First-principles data

Formula, Symmetry, System, Functional, Remark, Result, measured
MgZn5O6, P-3m1, -, DFT-r2SCAN, -, static k value 21.0, -
TiNbTaN3, Cm, -, DFT-PBEsol, -, formation energy from the elements -1.42 eV/atom, -
FeAl, Imma, at 2 GPa, DFT-HSE06, doubtful: it relaxed to a cell whose proportions differ from the given one's by over 8%, V/N 13.1 Å³ per atom, FeAl (Pm-3m) at ambient pressure: volume 12.32 Å³/atom (diffraction)
CoCu2, P-62m, -, DFT-r2SCAN, -, total magnetic moment per atom 0.59 μ_B/atom, -
Ti2InSb3, P-4m2, -, PET-OMAD-S (machine-learned potential), without LO-TO splitting, top zone-centre optical mode 251 cm-1, -
AlBP2, P3m1, pressurized to 6 GPa, DFT-PBEsol, -, V/N 15.0 Å³ per atom, -
ReO3-type WO3, -, "biaxial ε∥ = +1.2%, (111) plane", DFT-HSE06, -, "calculated direct gap Eg,dir 2.733 eV; strain energy 4.081 meV per atom; mean in-plane stress (negative in compression) 4.015 GPa", "unstrained WO3 (P21/c): smallest direct gap 3.5 eV (direct optical gap, photoelectrochemical)"
MnNiAl, P4/nmm, -, DFT-HSE06, -, bulk elastic modulus 191 GPa, -
Ti2TaNb3, Cmmm, with the lattice vectors of Ti2TaMo3, TM, -, DOS within ~0.2 eV of EF 1.662 states/eV per atom, -
Ba2SnO4, Fddd, -, SevenNet-l3i5 (machine-learned potential), -, formation energy from the elements -2.27 eV/atom, -
ScInN2, R3m, -0.5% biaxial strain in the (0001) plane, DFT-r2SCAN, -, cell parameter a 3.489 Å; unit-cell edge length c 17.05 Å; mass per unit volume 5.206 g/cm3; mean nearest-neighbour distance 2.115 Å; smallest first-neighbour distance of indium 2.159 Å; first-shell In bond distance (max.) 2.174 Å, -
ScGe, Cmcm, strained +4.5% in shear between [001] and [100], BLYP, -, DOS within ~0.2 eV of EF 0.569 states/eV per atom; ⟨vF⟩ 3.981 10⁵ m/s; strain energy 10.13 meV per atom; shearing stress 3.577 GPa, -
Sn5S3Se2, R-3m, -, DFT-PBEsol, -, mass per unit volume 5.703 g/cm3; mean nearest-neighbour distance 2.904 Å; cell parameter a 4.120 Å; unit-cell edge length c 50.37 Å; mean bond length between the Sn site and its 6 nearest neighbours 2.912 Å, -
In2Ga2AlP5, Imm2, -, DFT (LDA), -, reciprocal of the direction-averaged inverse hole effective mass 0.385 m₀, -
WNb2C3, Amm2, -, DFT (LDA), -, DOS within ~0.2 eV of EF 0.633 states/eV per atom, -
Pb3S2Se, C2/c, "biaxial ε∥ = -0.8%, (001) plane", DFT-HSE06, -, "calculated direct gap Eg,dir 0.817 eV; strain energy 0.918 meV per atom; mean in-plane stress (negative in compression) -0.672 GPa", -
Ca2Mg3Pd, R-3m, -, optPBE-vdW, doubtful, DOS within ~0.2 eV of EF 0.556 states/eV per atom, -
BaSrTe2, P4/mmm, pressurized to 2 GPa, DFT-PBEsol, without LO-TO splitting, top zone-centre optical mode 134 cm-1, -
BaPtGe3, I4mm, -, DFT-r2SCAN, -, "DOS within ~0.2 eV of EF 0.344 states/eV per atom; Drude plasma energy ħω_p averaged over directions 4.653 eV; bare in-plane plasma frequency ωp,ab 4.955 eV; c-axis unscreened plasma energy 3.980 eV; ρ0λ averaged over transport directions 18.37 10⁻¹⁶ Ω m²; ab-plane ρ × λ 16.89 10⁻¹⁶ Ω m²", -
Na2TaBiO6, R3, "biaxial ε∥ = -1.6%, (10-10) plane", DFT-PBEsol, -, calculated VBM–CBM gap 1.38 eV, -
BaCaCu4Si4, Cmmm, with the lattice vectors of BaCaAu4Si4, MACE-MPA-0 (machine-learned potential), without LO-TO splitting, top zone-centre optical mode 289 cm-1, -
Cs2Ac2SeS3, Pm, "+1.6% uniaxial strain along [100], other dimensions held", DFT-HSE06, -, calculated VBM–CBM gap 3.40 eV, -
MgMoIr2, P4/mmm, -, PET-OMat-S (machine-learned potential), -, formation energy from the elements -0.36 eV/atom, -
SiGe, P-6m2, -, GFN1-xTB (tight binding), -, "calculated direct gap Eg,dir 1.180 eV", -